TaIrCu2 (No. 139) by PET-MAD-S 1.6 (machine-learned potential) → single-crystal elastic constant C44 107.0 GPa, νH 0.339, longitudinal acoustic velocity (polycrystalline average) 4.525 km/s, transverse acoustic velocity vT in polycrystalline form 2.235 km/s, Debye temperature ΘD from the average sound velocity 310.8 K
B2 RhGa (No. 221) by HISS → mean density of states in a window of roughly ±0.2 eV centred on EF 0.215 states/eV per atom, average vF 7.508 10⁵ m/s
YMn2Cu (No. 160) by PBEsol (remark: doubtful: the run may have ended in a false, metastable or unconverged electronic or spin state) → lowest zone-centre optic mode frequency (negative when imaginary) 124.4 cm⁻¹
Cu5NiCo2 (No. 139) by PBEsol → volume 11 Å3/atom
nickel monosilicide (No. 59), +2.25% shear strain between [001] and [010] by HSE06 (remark: without LO-TO splitting) → ω_max(Γ) 420 cm⁻¹ [lab value: NiSi (Pnma): highest zone-centre phonon 398 cm⁻¹ (film, Raman scattering at room temperature)]
ZrAl2Si (No. 139) by SevenNet-l3i5 (machine-learned potential) → lowest zone-centre optic mode frequency (negative when imaginary) -94.06 cm⁻¹
Ba3RaF8 (Pm-3m) by r²SCAN+SOC → hole eff. mass (directional harmonic avg.) 3.990 m₀, mixing enthalpy with respect to Fm-3m RaF2 and Fm-3m BaF2 2.453 meV/atom
GeSi2C3 (No. 8), +1% biaxial strain in the (001) plane by vdW-DF2 → strain energy Es 2.860 meV/atom, half-trace of the in-plane stress tensor (compression negative) 3.817 GPa
ScPd5P (P4/mmm) by SevenNet-l3i5 (machine-learned potential) → volume 16 Å3/atom
SrPb2SiCl2 (No. 12) by PET-MAD-S 1.6 (machine-learned potential) → highest Γ-point phonon frequency of the simulation cell 330.1 cm⁻¹
ZnBAlS4 (I-4) by PBEsol → calculated bandgap 2.9 eV
LaHgBiO (No. 129) by PBEsol → lowest zone-centre optic mode frequency (negative when imaginary) 34.91 cm⁻¹
AgCd2InSe4 (Cm) by PET-OMat-S (machine-learned potential) → formation energy -0.5 eV atom⁻¹
MgCu2SiSTe3 (No. 8) by r2SCAN → volume 25 Å3/atom
spinel MgV2O4 (No. 227) by r2SCAN (remark: not the ground state; without LO-TO splitting) → ω_max(Γ) 685 cm⁻¹
LaPd2Al (No. 194) by SCAN → calculated bandgap 0.0 eV
NaICl2 (No. 15), -1% biaxial strain in the (001) plane by PBEsol (remark: without LO-TO splitting) → ω_max(Γ) 264 cm⁻¹
Ag2GeS2Te (No. 36) by PET-OMat-S (machine-learned potential) → volume 26 Å3/atom
rock-salt zirconium carbide by r2SCAN → νH 0.200, longitudinal acoustic velocity (polycrystalline average) 8.395 km/s, transverse acoustic velocity vT in polycrystalline form 5.142 km/s, Debye temperature ΘD from the average sound velocity 717.2 K [lab value: Poisson's ratio 0.196 (cubic, polycrystal, 293 K), longitudinal speed of sound 8.24 km/s (298 K), Debye temperature 617 K (NaCl type, 298 K, diffraction, X-ray Debye-Waller factors)]
ordered NbAs0.125P0.875 (No. 35), +1.6% biaxial strain in the (010) plane, other dimensions held by PBEsol (remark: without LO-TO splitting) → ω_max(Γ) 383 cm⁻¹
Ga3N2As (No. 156), +1% biaxial strain in the (10-10) plane by PBEsol+D3(BJ) → mean density of states in a window of roughly ±0.4 eV centred on EF 0.112 states/eV per atom
MgInAlS4 (No. 82) by PBEsol → volume 24 Å3/atom
antifluorite Mg2Ge (Fm-3m) by r2SCAN → bulk modulus 57 GPa [lab value: bulk modulus 54.6 GPa (Voigt average from measured stiffnesses)]
YCu4Ga2 (No. 139) by r2SCAN → mean density of states in a window of roughly ±0.2 eV centred on EF 0.324 states/eV per atom
α-quartz silica, +4.5% shear strain between [1-100] and [0001] by PBEsol (remark: without LO-TO splitting) → ω_max(Γ) 1149 cm⁻¹ [lab value: unstrained SiO2 (P3221): highest zone-centre phonon 1157 cm⁻¹ (1.5 K, infrared reflectivity fit)]
Mg2ScAg (No. 216) by MACE-MPA-0 (machine-learned potential) → volume 21 Å3/atom
HfZrTaCu (No. 139) by r²SCAN+SOC → volume 19 Å3/atom
CaAlSnH (No. 156) by HSE06 → volume 21 Å3/atom
NiCu2In4 (No. 166) by AM05 → mean density of states in a window of roughly ±0.2 eV centred on EF 0.426 states/eV per atom
Zn8Al (I4/mmm) by r2SCAN → lowest zone-centre optic mode frequency (negative when imaginary) 78.67 cm⁻¹
Ag3AsSe4 (No. 215), -1.6% biaxial strain in the (111) plane by HSE06 (remark: doubtful) → calculated smallest direct gap 0.685 eV
Cu2MnSiSe4 (No. 121), +0.8% biaxial strain in the (001) plane by PBEsol+DMFT → maximum PM-phase persistent d-shell moment 4.828 μ_B, largest instantaneous d-shell moment m_inst 4.846 μ_B